{"formula": "monoclinic Hf2Ti3NbN6", "sg": "Cm, no. 8", "xc": "SevenNet-0 (machine-learned potential)", "isotropic shear modulus μ (Hill approximation) [GPa]": 101.6, "VRH Young's modulus [GPa]": 271.6, "isotropic Poisson ratio (VRH)": 0.337, "longitudinal acoustic velocity (polycrystalline average) [km/s]": 6.834, "polycrystalline transverse sound velocity [km/s]": 3.393, "θD from elastic constants [K]": 515.7}
{"formula": "epsilon-cobalt monosilicide", "measured": "C11 345.3 GPa (single crystal, 300 K), C12 131.3 GPa (single crystal, 300 K), C44 115.9 GPa (single crystal, 300 K)", "xc": "DFT (PBEsol)", "isotropic shear modulus μ (Hill approximation) [GPa]": 128.6, "VRH Young's modulus [GPa]": 327.7, "elastic stiffness coefficient c11 [GPa]": 408.4, "elastic stiffness coefficient c12 [GPa]": 158.9, "elastic stiffness coefficient c44 [GPa]": 131.2}
{"formula": "hexagonal Lu2Sc2Si3", "sg": "P-6m2, no. 187", "xc": "PET-OMAD-S (machine-learned potential)", "isotropic shear modulus μ (Hill approximation) [GPa]": 15.57, "VRH Young's modulus [GPa]": 43.36, "elastic stiffness coefficient c11 [GPa]": 91.65, "elastic stiffness coefficient c12 [GPa]": 67.15, "elastic stiffness coefficient c13 [GPa]": 51.24, "elastic stiffness coefficient c33 [GPa]": 85.44}
{"formula": "tetragonal In3N2As", "sg": "I-4m2, no. 119", "xc": "PET-OMAD-S (machine-learned potential)", "isotropic shear modulus μ (Hill approximation) [GPa]": 29.28, "VRH Young's modulus [GPa]": 79.69, "elastic stiffness coefficient c11 [GPa]": 131.0, "elastic stiffness coefficient c12 [GPa]": 71.34, "elastic stiffness coefficient c13 [GPa]": 83.90, "elastic stiffness coefficient c33 [GPa]": 117.9}